Computed values

## Sn2Si3C4Ge (#160)
PBEsol results
formation enthalpy: 0.46 eV atom⁻¹

## Mg2ZnCdPt2O8 (#44), +1% strain along the [010] axis, no transverse cell relaxation
r2SCAN results
remark: without LO-TO splitting
highest-frequency Γ mode without LO–TO splitting: 675 cm⁻¹

## KHBr2 (#166)
vdW-DF-cx results
formation enthalpy: -1.29 eV atom⁻¹

## ordered AlP0.2Sb0.8 (#160), P = 3 GPa
HSE03 results
theoretical minimum direct band gap: 0.849 eV

## antiperovskite Sr3PbO, -1% isotropic strain within the (110) plane
PBEsol results
cell volume per atom: 26.4 Å³/atom
experiment: unstrained Sr3PbO (Pm-3m): volume = 27.32 Å³/atom (diffraction)

## cubic Zr3N4, -2% isotropic strain within the (001) plane
PBEsol results
strain energy: 14.17 meV per atom
average of the two in-plane principal stresses (tension taken as positive): -11.07 GPa

## Ca4SbTe2Cl (#139)
PBEsol results
C33: 64.27 GPa
C44: 17.01 GPa
Γ-point frequency of the computational cell's topmost phonon branch: 191.5 cm⁻¹
Poisson's ratio (Voigt–Reuss–Hill average): 0.240
longitudinal wave velocity of the polycrystalline aggregate: 4.118 km s⁻¹
isotropic aggregate VS: 2.408 km s⁻¹

## BaSe2 (#140)
PBEsol results
cell volume per atom: 30.3 Å³/atom
experiment: BaSe2 (C2/c): volume = 33.10 Å³/atom (diffraction)

## Ag2In (#15)
r2SCAN results
a-axis length: 8.981 Å
b-axis length: 5.208 Å
c lattice constant: 5.760 Å
ρ_calc: 9.684 g/cm^3
mean nearest-neighbour distance: 2.928 Å
conventional unit cell angle β: 122.7 degrees

## CaMnRhP2 (#119)
PBEsol results
bulk modulus B: 119 GPa

## ordered PdGe0.2Si0.8 (#123)
PET-MAD-S 1.6 (machine-learned potential) results
formation enthalpy: -0.22 eV atom⁻¹

## Mg4LiAg2 (R-3m), on the lattice of Mg4PdAg2
PBEsol results
mean density of states in a window of roughly ±0.2 eV centred on EF: 0.358 states/eV per atom

## Cs2AgBr (#160)
r2SCAN results
theoretical band gap: 1.73 eV

## SnGe (P-3m1), +0.8% biaxial strain in the (0001) plane
r2SCAN results
a-axis length: 4.346 Å
c lattice constant: 7.180 Å
ρ_calc: 5.409 g/cm^3
mean nearest-neighbour distance: 2.635 Å
min. Sn–1NN distance: 2.661 Å
longest Sn–neighbour distance in the first coordination sphere: 2.757 Å

## Pb3Se2Te (#11)
PBEsol results
minimum optical phonon frequency ω_min at the Γ point (imaginary modes negative): 29.38 cm⁻¹
average κL at 300 K: 1.295 W/m·K
isotopically pure lattice thermal conductivity κ_pure at 300 K, averaged over x, y and z: 1.298 W/m·K

## RaAs2O6 (#162)
r2SCAN results
cell volume per atom: 14.0 Å³/atom